| Formula | Space group | Case | observed | Theory | Result |
|---|---|---|---|---|---|
| Bi4TaO8Cl | P4/mmm | - | - | G0W0 from HSE06 | least direct gap by G0W0 from HSE06 3.27 eV; excess of the least direct gap over the band gap by G0W0 from HSE06 0.43 eV |
| Li3Sc3Nb2C4 | P-3m1 | - | - | PBEsol | formation energy -0.48 eV/atom |
| Sr2NiTeO6 | Fm-3m, #225 | - | Sr2NiTeO6 (monoclinic distorted perovskite, C2/m): density 6.15 g/cm³ (X-ray density, X-ray diffraction) | r2SCAN | density 6.15 g/cm³; energy above competing phases 9 meV/atom; cohesive energy 4.88 eV/atom |
| NiPoF6 | I4/m | - | - | r²SCAN+U | formation energy -2.29 eV/atom |
| Hf3S | I-4, #82 | - | - | r²SCAN+rVV10 | density 12.71 g/cm³; energy above competing phases 111 meV/atom; cohesive energy 6.57 eV/atom; states at Fermi level 0.63 per eV per atom |
| EuTa2O6 | P-31m, #162 | - | - | PBE | formation energy -2.98 eV/atom |
| La2PdGe6 | Cm, #8 | - | - | r2SCAN | magnetic moment 0.00 μB/atom |
| Ba3PBr3 | Pmmm, #47 | - | - | r2SCAN | density 3.95 g/cm³; energy above competing phases 32 meV/atom; cohesive energy 4.04 eV/atom |
| Li2Ba2BeSi5O14 | C2, #5 | - | - | r2SCAN | theoretical band gap 5.69 eV |
| TlGaS2 | I-4m2 | - | - | HSEsol | magnetic moment 0.00 μB/atom |
| PbLu2F8 | P-1 | - | - | HSE06 | magnetic moment 0.00 μB/atom |
| RuReCl6 | P-31m, #162 | - | - | r²SCAN+rVV10 | density 4.46 g/cm³; energy above competing phases 53 meV/atom; cohesive energy 3.64 eV/atom |
| Li4Fe5MoO10 | P-1, #2 | transition: Curie | - | r²SCAN+U fit to orders | mean-field Curie temperature by the fit to orders 307 K; Curie-Weiss temperature by the fit to orders -6 K |
| Be2VN3 | Cmc21, #36 | - | - | r2SCAN | volume 8.7 Å³/atom |
| AgCrTe2 | R3m, #160 | - | - | r2SCAN | formation energy -0.30 eV/atom |
| Sr2ScRuO6 | Fm-3m | - | - | r2SCAN | formation energy -2.77 eV/atom |
| Li10Mn8Ni9Ge9 | I-4m2 | - | - | r2SCAN | density 6.26 g/cm³; energy above competing phases 74 meV/atom; cohesive energy 3.57 eV/atom; states at Fermi level 0.28 per eV per atom |
| KMn2H5 | I222, #23 | - | - | r2SCAN | magnetic moment 0.00 μB/atom |
| Ba4Mn2Fe2O9 | C2, #5 | - | - | r2SCAN | spin polarisation of a current along its best direction 0.0 %; largest altermagnetic splitting 0.00 eV; mean altermagnetic splitting 0.000 eV; lead of the best altermagnetic order over the best other -17.0 meV per magnetic atom |
| AlSeCl7 | P3, #143 | - | AlSeCl7 (P1): volume 28.02 Å³/atom (diffraction) | r²SCAN+rVV10 | volume 29.5 Å³/atom |
| LaAuZn | Pnma, #62 | - | - | r2SCAN | shear modulus 21 GPa; Young's modulus 57 GPa |
| CsTaS3 | Cmc21, #36 | - | - | PBE | formation energy -1.18 eV/atom |
| BaTh(BO3)2 | R-3c, #167 | - | - | r2SCAN | density 5.38 g/cm³; energy above competing phases 42 meV/atom; cohesive energy 6.98 eV/atom |
| K4W2O6S2·3H2O | C2/c, #15 | - | - | an optimally tuned hybrid (PBE-based) | tuned share of exact exchange at short range 39.8 %; spread of the Wannier function that it's tuned on 3.86 Å² |